Q: What does GGA-PBEsol give for ZnAlPS (space group R3m, #160)?
A: The cell volume per atom is 19.8 Å³/atom.

Q: What does GGA-PBEsol give for calcium cobalt nickel phosphide (CaCoNiP2) (space group I-4m2, #119) (+2.4% uniaxial strain along [001])?
A: The density of states within about 0.2 eV of the Fermi energy is 0.714 states/eV per atom, the electron spin polarization in an energy window around E_F is -30.96 %, the largest atomic spin magnetic moment is 0.574 μ_B, the strain energy E_s is 3.769 meV per atom and the uniaxial stress (tension positive) is 3.608 GPa.

Task: estimate the r²SCAN result for gold zirconium manganese fluoride (Au2Zr2MnF14) (space group C2/m, #12).
Answer: largest atomic spin magnetic moment 4.600 μ_B

Q: What does PET-MAD-S 1.6 (machine-learned potential) give for PbGe2Te3 (space group P-3m1, #164)?
A: The ΔH_f is -0.17 eV per atom.

Task: estimate the GGA-PBE result for tetragonal BaTiO3 (space group P4mm, #99) (at 2.5 GPa).
Answer: a 3.989 Å, c-axis length 4.135 Å, mass density 5.885 g/cc, avg. NN distance r_NN 2.095 Å, shortest bond length from Ba to its first coordination sphere 2.807 Å and longest Ba–neighbour distance in the first coordination sphere 2.940 Å
When BaTiO3 (perovskite, P4mm) at ambient pressure is measured, a = 3.994 Å. When BaTiO3 (tetragonal, P4mm) at ambient pressure is measured, the density is 6.02 g/cm³ (calculated from crystal structure).

Task: estimate the MACE-MPA-0 (machine-learned potential) result for TlAlH4 (space group I-4m2).
Answer: cell volume per atom 15.0 Å³/atom

Q: What does r²SCAN give for SrSnP (space group P4/nmm)?
A: The ΔH_f is -0.87 eV per atom.

Task: estimate the GGA-PBE result for Fe9Pt2Pd intermetallic (space group P4/mmm, #123).
Answer: cell volume per atom 13.0 Å³/atom

Task: estimate the r2SCAN+rVV10 result for ordered W0.5Mo0.5Se2 (space group P-6m2, #187).
Answer: effective mass of electrons 0.55 mₑ

Task: estimate the GGA-PBEsol result for perovskite-type RbNbO3 (space group Amm2, #38) (+1% biaxial strain in the (001) plane).
Answer: longest Nb–neighbour distance in the first coordination sphere 2.257 Å and out-of-plane strain ε_⊥ for the (001) orientation -0.525 %

Q: What does GGA-PBEsol give for MnRuCo2Pt2Ni2 (space group P4/mmm) (remark: doubtful: it includes the strain energy of another functional's geometry)?
A: The ΔH_f is 0.01 eV per atom.

Q: What does SevenNet-l3i5 (machine-learned potential) give for Ti2CGe MAX phase (space group P63/mmc, #194) (+1% uniaxial strain along [0001])?
A: The cell volume per atom is 13.5 Å³/atom.

Task: estimate the GGA-PBE result for TmDyFe6 (space group P63/mmc).
Answer: cell volume per atom 15.5 Å³/atom

Task: estimate the GGA-PBEsol result for ordered PbSnS1.2Te0.8 (space group Cm, #8).
Answer: a 30.55 Å, unit cell dimension b 4.273 Å, c-axis length 8.635 Å, mass density 6.929 g/cc, avg. NN distance r_NN 2.882 Å and conventional unit cell angle β 97.32 degrees

Q: What does DFT-LDA give for Ni9Pt2Pd intermetallic (space group P4/mmm, #123)?
A: The magnetic moment is 0.57 μB per atom.

Task: estimate the DFT-LDA result for GaAl3N4 (space group Cc).
Answer: calculated minimum direct band gap 3.242 eV
Measurements on GaAl3N4 (alloy, P63mc) find a band gap of 5.2 eV (film, doped, 295 K, photoluminescence).

Task: estimate the GGA-PBEsol result for Cr3Ge (space group Pm-3n) (-1% biaxial strain in the (001) plane).
Answer: density of states within about 0.2 eV of the Fermi energy 0.771 states/eV per atom

Q: What does GGA-PBE give for tin bismuth selenide (Sn2Bi2Se5) (space group Cm, #8)?
A: The cell volume per atom is 30.6 Å³/atom.

Q: What does GGA-PBEsol give for LiSbSe2 (space group Cm, #8) (on the lattice of LiAsSe2)?
A: The avg. NN distance r_NN is 2.604 Å and the mean Sb-site bond distance (CN = 3) is 2.654 Å.

Q: What does PBE+D3(BJ) give for ReSSe (space group P-6m2)?
A: The ΔH_f is -0.23 eV per atom.

Q: What does r2SCAN+D3(BJ) give for ordered AlTe0.5Se0.5 (space group R3m, #160)?
A: The second-order elastic constant C13 is 8.34 GPa, the second-order elastic constant C33 is 29.17 GPa, the second-order elastic constant C44 is 8.08 GPa and the Hill-averaged Poisson ratio is 0.240.

Q: What does r²SCAN give for Ba2SnPbO6 (space group P4/mmm)?
A: The ΔH_f is -2.17 eV per atom.

Q: What does GGA-PBE give for LiBiZrTiO6 (space group Cm, #8)?
A: The cell volume per atom is 15.1 Å³/atom.

Task: estimate the optB88-vdW result for chromium nickel oxide (Cr2NiO3) (space group P-3m1, #164).
Answer: magnetic moment 0.00 μB per atom

Q: What does GFN1-xTB (tight binding) give for AlB3As2P2 (space group Pmm2, #25)?
A: The lowest optical-branch frequency at the BZ center (negative for an imaginary mode) is -317.3 1/cm.

Q: What does vdW-DF-cx give for As (space group Cmce) (+3% uniaxial strain along [001])?
A: The cell volume per atom is 23.8 Å³/atom.
Experimentally, unstrained As (Cmce) has a volume of 22.13 Å³/atom (diffraction).

Q: What does DFT-LDA give for barium magnesium iron hydride (BaMgFeH6) (space group F-43m, #216) (remark: doubtful)?
A: The hole effective mass (harmonic mean over directions) is 6.264 mₑ.

Task: estimate the GGA-PBEsol result for vanadium selenide (VSe) (space group P63/mmc, #194) (remark: not the ground state).
Answer: magnetic moment 1.04 μB per atom

Task: estimate the DFT-LDA result for TaMo7 intermetallic (space group C2/m, #12).
Answer: mean Ta-site bond distance (CN = 8) 2.721 Å

Task: estimate the GFN1-xTB (tight binding) result for wurtzite SiC (+2% biaxial strain in the (0001) plane).
Answer: strain energy E_s 13.31 meV per atom and direction-averaged in-plane stress σ_ip (positive for tension) 9.138 GPa

Q: What does PBE+D3(BJ) give for rock-salt MgSe (space group Fm-3m, #225)?
A: The cell volume per atom is 19.9 Å³/atom.

Q: What does GGA-PBE give for Ni3CdGe4S8 (space group Pm, #6) (remark: doubtful: the result may have an error that comes from the set-up or the analysis)?
A: The average distance from the S site to its first coordination shell is 2.367 Å.